DFT results

Fe2Co3Ni3 (space group P4mm, no. 99) ((001) in-plane biaxial strain of +3%) was studied in EAM (force field), where its average volume per atom equals 11.2 Å3/atom. ordered Zr0.25Ti0.75Si (space group Pm, no. 6) was studied in SCAN, where its calculated band gap equals 0.00 eV. high quartz (SiO2) was studied in DFT (PBE), where its volumetric mass density equals 2.374 g/cm3, its average nearest-neighbor distance equals 1.623 Å, its unit-cell parameter a equals 5.106 Å, its lattice parameter c equals 5.585 Å and its d_min(Si–any atom) equals 1.623 Å. As measured, it has a density of 2533 kg/m³ (β-quartz, high-temperature phase) and a = 5.01, c = 5.446 Å (β-quartz). Within r2SCAN meta-GGA, B2 RuAl ((001) in-plane biaxial strain of -2.4%) is found to have a volumetric mass density of 8.232 g/cm3, an average nearest-neighbor distance of 2.561 Å, a smallest first-neighbour distance of ruthenium of 2.561 Å, a maximum first-shell bond length around ruthenium of 2.561 Å and a strain perpendicular to the (001) plane of 2.266 %. In experiments on unstrained RuAl (CsCl type (B2), Pm-3m), the density is 7.87 g/cm³ (theoretical density). ordered W0.25Mo0.75 (space group Cmmm, no. 65) was studied in SevenNet-l3i5 (machine-learned potential), where its formation enthalpy equals -0.02 eV atom⁻¹. Within GFN1-xTB (tight binding), CoNi3Si8 (space group Pmmm, no. 47) (remark: without LO-TO splitting) is found to have a highest-frequency Γ mode without LO–TO splitting of 346 cm^-1. Within PET-OMAD-S (machine-learned potential), Cs2ZrBrI5 (space group I4mm) is found to have a formation enthalpy of -1.49 eV atom⁻¹. Within DFT-LDA, Nb2S5 (space group I4/mmm, no. 139) is found to have a formation enthalpy of -0.56 eV atom⁻¹. A 2D sheet of CrFeBr6 (+0.8% equibiaxial in-plane strain) was studied in PET-OMat-S (machine-learned potential) (remark: not the ground state), where its strain-induced change in total energy equals 9.107 meV per atom and its mean in-plane 2D stress (positive = tensile) equals -0.412 N/m. Within GFN1-xTB (tight binding), wurtzite GaP (space group P63mc) (on the lattice of AlP) is found to have a stiffness matrix element C44 of 31.76 GPa. Within MACE-MPA-0 (machine-learned potential), HfGeSi2Se8 (space group P3m1, no. 156) is found to have a formation enthalpy of -0.13 eV atom⁻¹. Within MACE-MPA-0 (machine-learned potential), GaAlSe3 (space group R3c) is found to have a stiffness matrix element C44 of 14.12 GPa, a Poisson's ratio (Voigt–Reuss–Hill average) of 0.352, a polycrystalline longitudinal sound velocity of 4.204 km/s, a polycrystalline transverse sound velocity of 2.010 km/s and a θD from elastic constants of 241.7 K. Within SevenNet-0 (machine-learned potential), ordered Sn0.75Si0.25O2 (space group Cmmm, no. 65) (remark: without LO-TO splitting) is found to have a highest-frequency Γ mode without LO–TO splitting of 760 cm^-1. Within DFT (PBEsol), ZrNbSi2 (space group Immm) is found to have an average volume per atom of 16.5 Å3/atom. Within DFT (PBEsol), Hf2MoTiO8 (space group P-4m2, no. 115) is found to have an electronic DOS in a window of about ±0.4 eV centered on the Fermi energy of 0.213 states/eV per atom and a spin polarization around the Fermi energy of 47.94 %. MgSO4 (space group I-4, no. 82) was studied in DFT (PBE), where its calculated band gap equals 5.67 eV. ordered BaZr0.5Ti0.5O3 (space group Amm2, no. 38) (+2% (100) biaxial strain, out-of-plane dimension fixed) was studied in rigid-ion Morse (force field), where its lowest optical phonon frequency at Γ (imaginary shown as negative) equals 42.45 cm^-1. Within MACE-MPA-0 (machine-learned potential), ordered Ba0.5Sr0.5Hf0.5Zr0.5O3 (space group P4/nmm, no. 129) is found to have an average volume per atom of 14.8 Å3/atom. Within r2SCAN meta-GGA, BaAgBi (space group P63/mmc, no. 194) (0.5 GPa) is found to have an average volume per atom of 33.0 Å3/atom. In the lab, BaAgBi (P63/mmc) at ambient pressure shows a volume of 32.17 Å³/atom (293 K, diffraction). Within PET-OMAD-S+D3(BJ) (machine-learned potential), LaYO3 (space group P3m1, no. 156) is found to have an average volume per atom of 14.5 Å3/atom. Within DFT (PBEsol), vacancy-ordered double perovskite Cs2SnI6 is found to have an incompressibility of 11 GPa. K2NiF4-type Sr2RuO4 (-2.25% (001) biaxial strain, out-of-plane dimension fixed) was studied in DFT (PBEsol), where its average nearest-neighbor distance equals 2.081 Å, its smallest first-neighbour distance of ruthenium equals 1.873 Å and its maximum first-shell bond length around ruthenium equals 2.069 Å. Within PET-MAD-S 1.6 (machine-learned potential), ZrNbN2 (space group P4/mmm) is found to have an average volume per atom of 11.5 Å3/atom. AgAu2N (space group P4/mmm) (-0.5% biaxial strain in the (001) plane) was studied in DFT (PBEsol), where its lowest optical phonon frequency at Γ (imaginary shown as negative) equals -34.49 cm^-1.